DFT results

## Cd3S5TeZn3 (P3m1, No. 156), Cu at the Zn position (site 1 of 3), on 1 of 9 sublattice sites
PBE results
lattice constant a: 4.083 Å
lattice constant c: 20.29 Å
mean distance from the doped site to its 4 nearest neighbours: 2.393 Å
change in volume per atom: -0.784 %

## zinc-blende CdTe (F-43m), Cl substituting for Te, 1 in 16
r²SCAN results
lattice constant a: 6.557 Å
mean distance from the doped site to its 4 nearest neighbours: 2.823 Å
change in volume per atom: -0.043 %

## Mo2Nb2W3 (Fmm2, No. 42), Ta at the Mo position (site 1 of 2), with 25% tantalum
PBE results
lattice constant a: 3.209 Å
lattice constant b: 4.541 Å
lattice constant c: 32.08 Å
mean distance from the doped site to its 8 nearest neighbours: 2.784 Å
change in volume per atom: 0.909 %

## hcp Ru
PBEsol results
lattice constant a: 2.690 Å
lattice constant c: 4.251 Å
expt.: a = 2.706 Å (hexagonal close-packed)

## NaLiTa2O6 (R3), Nb substituting for Ta (site 1 of 2), 1 in 8
PBEsol results
lattice constant a: 5.343 Å
lattice constant c: 13.74 Å
mean distance from the doped site to its 6 nearest neighbours: 1.989 Å
change in volume per atom: -0.030 %

## NaScO2 (I41/amd), Zr substituting for Sc, 1 in 8
r²SCAN results
lattice constant a: 4.420 Å
lattice constant c: 9.344 Å
mean distance from the doped site to its 6 nearest neighbours: 2.163 Å
change in volume per atom: 0.918 %

## BiSbSc2Se4Te2 (Cm, No. 8)
PBE+D3(BJ) results
lattice constant a: 19.30 Å
lattice constant b: 3.999 Å
lattice constant c: 6.921 Å
density: 6.212 g/cm³
mean distance to the nearest neighbour: 2.790 Å
β of the conventional cell: 96.91 °

## GeSi3TaTi3 (Pmm2, No. 25)
r²SCAN results
lattice constant a: 3.586 Å
lattice constant b: 4.494 Å
lattice constant c: 7.518 Å

## AsFe2I (P4mm, No. 99), Sn at the As position, with 12.5% tin
rev-vdW-DF2 results
lattice constant a: 3.586 Å
lattice constant c: 6.201 Å
mean distance from the doped site to its 4 nearest neighbours: 2.635 Å
change in volume per atom: 0.966 %

## A15 IrV3 (Pm-3n, No. 223), Ni at the Ir position, with 12.5% nickel
r²SCAN results
lattice constant a: 4.749 Å
mean distance from the doped site to its 12 nearest neighbours: 2.638 Å
change in volume per atom: -0.791 %

## CdSeTeZn (R3m, No. 160), Al at the Zn position, with 14.3% aluminum
PBE results
lattice constant a: 4.367 Å
lattice constant c: 21.65 Å
mean distance from the doped site to its 4 nearest neighbours: 2.567 Å
change in volume per atom: 0.997 %

## Ge5Si3 (Cm)
PBE results
lattice constant a: 27.16 Å
lattice constant b: 3.983 Å
lattice constant c: 6.883 Å
β of the conventional cell: 104.7 °

## MnNiCl4 (Cmmm), Ga substituting for Ni, 1 in 4
PBE results
lattice constant a: 8.412 Å
lattice constant b: 8.523 Å
lattice constant c: 3.600 Å
mean distance from the doped site to its 6 nearest neighbours: 2.445 Å
change in volume per atom: 3.712 %

## AlGaLi2O4 (C222_1, No. 20), Cd at the Li position (site 1 of 2), on 1 of 8 sublattice sites
PBEsol results
lattice constant a: 7.547 Å
lattice constant b: 7.469 Å
lattice constant c: 6.434 Å
mean distance from the doped site to its 4 nearest neighbours: 2.246 Å
change in volume per atom: 4.704 %

## FeLuO4V (R3m, No. 160)
PBE results
lattice constant a: 3.386 Å
lattice constant c: 26.00 Å

## Al2GaInO6 (R3, No. 146), Mg at the In position, on 1 of 4 sublattice sites
PBE results
lattice constant a: 5.035 Å
lattice constant c: 13.68 Å
mean distance from the doped site to its 6 nearest neighbours: 2.136 Å
change in volume per atom: -1.165 %

## Hf2O8SiTi (I-4m2, No. 119)
PBE results
lattice constant a: 6.714 Å
lattice constant c: 6.203 Å
density: 6.661 g/cm³
mean distance to the nearest neighbour: 1.792 Å
mean distance from Hf to its 4 nearest neighbours: 2.127 Å

## Au (I4/mmm, No. 139)
PBEsol results
lattice constant a: 3.472 Å
lattice constant c: 2.894 Å
density: 18.75 g/cm³
mean distance to the nearest neighbour: 2.850 Å
shortest distance between two atoms: 2.850 Å
expt.: Au (native gold, Fm-3m): density 19.3 g/cm³

## C5GeSn6 (P3m1, No. 156), Ga at the Sn position (site 3 of 6), with 16.7% gallium
r2SCAN+rVV10 results
lattice constant a: 3.553 Å
lattice constant c: 18.64 Å
mean distance from the doped site to its 3 nearest neighbours: 2.077 Å
change in volume per atom: -3.780 %

## spinel MgRh2O4 (Fd-3m)
PBE results
lattice constant a: 8.625 Å
expt.: a = 8.5 Å (spinel, polycrystal)

## L12 Fe3Pt (Pm-3m), Mn substituting for Fe, 8.33% Mn
PBEsol results
lattice constant a: 3.677 Å
mean distance from the doped site to its 12 nearest neighbours: 2.615 Å
change in volume per atom: 0.779 %

## WSiC2 (P63mc)
PBE results
lattice constant a: 3.107 Å
lattice constant c: 11.28 Å
density: 8.309 g/cm³
mean distance to the nearest neighbour: 1.944 Å
shortest distance between two atoms: 1.884 Å

## Ti2Sn2S7Se (P3m1)
PBE+D3(BJ) results
lattice constant a: 3.541 Å
lattice constant c: 23.17 Å

## Al2NiPt (Pmn2_1, No. 31)
PBE results
lattice constant a: 4.142 Å
lattice constant b: 5.218 Å
lattice constant c: 5.205 Å
density: 9.084 g/cm³
mean distance to the nearest neighbour: 2.510 Å
shortest distance between two atoms: 2.479 Å

## vacancy-ordered double perovskite Br6Rb2Sn (Fm-3m, No. 225)
r²SCAN results
lattice constant a: 10.75 Å
expt.: a = 10.6 Å (J1_1 (K2PtCl6 type), diffraction)

## AlVC2 (P3m1)
PBE results
lattice constant a: 3.379 Å
lattice constant c: 9.224 Å

## C6GeSi5 (P3m1, No. 156)
PBE results
lattice constant a: 3.121 Å
lattice constant c: 15.32 Å

## Cl3La (P-3, No. 147), Se at the Cl position, on 1 of 18 sublattice sites
PBE results
lattice constant a: 7.691 Å
lattice constant c: 4.378 Å
mean distance from the doped site to its 11 nearest neighbours: 3.359 Å
change in volume per atom: 1.612 %

## Bi4LaMg4Na (P2/m, No. 10)
PBEsol results
lattice constant a: 7.651 Å
lattice constant b: 4.767 Å
lattice constant c: 8.244 Å
β of the conventional cell: 90.23 °

## In5Th3 (Cmcm, No. 63), Hg at the In position (site 2 of 3), on 1 of 20 sublattice sites
r²SCAN results
lattice constant a: 10.31 Å
lattice constant b: 8.278 Å
lattice constant c: 10.39 Å
mean distance from the doped site to its 10 nearest neighbours: 3.264 Å
change in volume per atom: -0.235 %

## TaPbSe2 (P-6m2)
r²SCAN results
lattice constant a: 3.469 Å
lattice constant c: 9.413 Å
expt.: a = 3.447, c = 9.353 Å (295 K, powder X-ray diffraction)

## C5Si (P3m1), As substituting for C (site 5 of 5), under +0.75% of biaxial strain in the (0001) plane ({111} on the underlying cubic axes), 1 in 45
PBEsol results
lattice constant a: 2.735 Å
lattice constant c: 6.857 Å
mean distance from the doped site to its 3 nearest neighbours: 1.905 Å
change in volume per atom: 1.692 %